Computed values

- HfZrTiN3 in #44, (010)-oriented surface, 4.4-Å-thick slab: revPBE density of states N(E) averaged over approximately EF ± 0.2 eV 0.448 states/eV per atom
- delta-WN in P-6m2, (11-20) surface, 10.0 Å film: GGA-PBEsol surface formation energy 2.05 J/m²
- TiNiSi4 in #166: GGA-PBE density of states N(E) averaged over approximately EF ± 0.2 eV 0.343 states/eV per atom
- tantalum(IV) oxide in #141: GGA-PBEsol volume 11.7 Å³ per atom [expt.: TaO2 (I41/a): volume = 11.31 Å³/atom (diffraction)]
- Ba2LaNbO6 in #12, neutral Nb-on-La antisite, 40-site supercell: r2SCAN+D3(BJ)-ATM (remark: doubtful: the moment doesn't fit the electron count, so bands are partly filled on this k-mesh) M_tot per cell 0.889 Bohr magnetons, largest on-site spin moment 0.371 Bohr magnetons
- Nb2CuAl in #47, Zn substitutional on Cu, 12.5% Zn-doped, +1% (001) epitaxial strain ({100} in tetragonal indexing): GGA-PBEsol length of lattice vector a 2.851 angstrom, b 4.031 angstrom, unit-cell edge length c 5.449 angstrom, average distance from the dopant site to its 12 nearest neighbors 2.819 angstrom, volumetric strain based on volume per atom 0.440 %
- ZrTiSi2 in Pmn21, Ta substituting for Ti, 25% Ta: r²SCAN length of lattice vector a 3.723 angstrom, b 6.748 angstrom, unit-cell edge length c 5.170 angstrom, average distance from the dopant site to its 7 nearest neighbors 2.662 angstrom, volumetric strain based on volume per atom 0.056 %
- PdCo2Si6 in #164, (10-10)-oriented surface, 13.1-Å-thick slab: CHGNet 0.3.0 (machine-learned potential) surface formation energy 1.08 J/m²